Calculated properties

Formula & Space group & System & Method & Remark & Work function φ [eV] & lab value \\
\hline
HfSeTe & - & nanosheet, biaxial strain ε$_{∥}$ = +2% & DFT (PBE) & - & 4.7 & - \\
(110)-oriented Ag$_{2}$Al$_{3}$Ni surface & P4/mmm & film thickness 6.3 Å & DFT (PBE) & - & 4.5 & - \\
(0001)-oriented hcp elemental lead surface & P6$_{3}$/mmc & film thickness 11.7 Å & DFT-LDA & - & 4.0 & Pb (Fm-3m): work function 4 eV (approximate value) \\
GeBi2Se2Te2 & R3m & sheet, 2 layers & DFT-LDA & doubtful & 6.0 & - \\
CoSi2 & - & (110) film, about 11 Å thick & DFT (PBEsol) & - & 4.9 & - \\
NbS$_{2}$Se$_{2}$Ta & C2/m & nanosheet, 2-layer slab & DFT (PBE) & - & 5.0 & - \\
AlNi & - & slab model of the (110) surface, approximately 10 Å thick, with Sn on the outermost Al sites & DFT (PBE) & - & 4.2 & - \\
(111)-oriented fcc palladium surface & - & film thickness 15.7 Å & optB86b-vdW & - & 5.5 & work function 5.55 eV ((111) face) \\
AuGa & - & slab model of the (001) surface, approximately 13 Å thick, with Al on the outermost Ga sites & DFT (PBEsol) & - & 4.4 & - \\
AsPTe3 & - & neutral P vacancy in a sheet, 30-atom cell & DFT (PBE) & - & 4.8 & - \\
(110)-oriented InLi$_{3}$ surface & Fm$\bar{3}$m & film thickness 9.4 Å & DFT (PBE) & - & 3.6 & - \\
(001)-oriented ruthenia surface & P4$_{2}$/mnm & film thickness 4.6 Å & DFT (PBE) & - & 4.3 & RuO2 (tetragonal, P42/mnm): work function 5.2 eV \\
(111)-oriented CaF2-type nickel disilicide surface & - & film thickness 9.3 Å & DFT (PBE) & - & 4.5 & NiSi2 (Fm-3m): work function 5.03 eV \\
(010)-oriented Ni$_{3}$Pd$_{2}$PtSi$_{3}$ surface & Amm2 & film thickness 5.3 Å & DFT (PBE) & - & 4.6 & - \\
1T-titanium(IV) selenide & - & nanosheet, 2-layer slab & rev-vdW-DF2 & - & 5.6 & - \\
RuWN2 & P3m1 & (11-20) surface, 7.1 Å film & DFT (PBE) & - & 4.5 & - \\
(111)-oriented fcc gold surface & - & film thickness 9.6 Å & DFT (PBE) & - & 5.2 & work function 5.33 eV (single crystal, (111) face, recommended from several methods) \\
(001)-oriented fcc nickel surface & - & film thickness 6.9 Å & DFT (PBEsol) & - & 5.0 & work function 5.22 eV ((001) face) \\
(010)-oriented ordered TiSi$_{0.5}$Ge$_{0.5}$ surface & C2/m & film thickness 3.6 Å & r2SCAN+SOC & - & 3.8 & - \\
Cu2Sb & P4/nmm & (001) surface, 6.1 Å film & DFT-LDA & - & 5.0 & - \\
(110)-oriented C$_{5}$Hf$_{2}$Ta$_{3}$ surface & I4/mmm & film thickness 4.5 Å & DFT (PBE) & - & 3.1 & - \\
NiPt & - & slab model of the (110) surface, approximately 8 Å thick, {100} in cubic notation, with gold replacing the outermost platinum & DFT (PBEsol) & - & 5.3 & - \\
(010)-oriented PdSi$_{2}$Ti surface & P2$_{1}$/m & film thickness 7.0 Å & DFT (PBE) & - & 4.5 & - \\
Mn$_{3}$Sn & - & slab model of the (0001) surface, approximately 8 Å thick, with Ni on the outermost Mn sites & vdW-DF-C09 & - & 4.5 & - \\
dimanganese arsenide & - & slab model of the (100) surface, thickness t ≈ 7 Å & DFT (PBEsol) & - & 4.1 & - \\
GeSiTi & - & slab model of the (001) surface, thickness ≈ 9 Å, indices referred to the ordered cell & DFT (PBEsol) & - & 3.9 & - \\
(010)-oriented Al$_{4}$CuTi surface & Amm2 & film thickness 5.9 Å & DFT (PBE) & - & 4.2 & - \\
(100)-oriented CGe$_{4}$Si$_{2}$Sn$_{3}$ surface & Imm2 & film thickness 6.0 Å & DFT (r2SCAN) & - & 4.7 & - \\
(001)-oriented ordered Hf$_{0.5}$Zr$_{0.5}$N surface & I4$_{1}$/amd & film thickness 4.5 Å & vdW-DF-cx & - & 2.1 & - \\
(11$\bar{2}$0)-oriented LiO$_{2}$V surface & R$\bar{3}$m & film thickness 5.5 Å & DFT (PBEsol) & - & 3.4 & - \\
rhodium aluminide & - & slab model of the (110) surface, approximately 8 Å thick, with Ti on the outermost Al sites & DFT (PBE) & - & 4.6 & - \\
Rh & Fm-3m & (311) surface, 4.6 Å film & DFT (PBE) & - & 5.1 & Rh (Fm-3m): work function 4.98 eV (thermionic) \\